Calculated properties

According to PBEsol, BaCa2O3 (space group Immm, #71) has a formation enthalpy of -2.83 eV per atom.

Experimentally, Sr2VO4 (I4/mmm) has a volume of 13.22 Å³/atom (diffraction). At the r2SCAN level, alpha-Sr2VO4 (space group I4/mmm) shows a volume per atom of 13.1 Å^3/atom.

At the MACE-MPA-0 (machine-learned potential) level, Y2Co2In (space group Immm, #71) shows a volume per atom of 20.1 Å^3/atom.

At the rVV10 level, HfSn3SSe7 (space group P3m1, #156) shows a volume per atom of 26.3 Å^3/atom.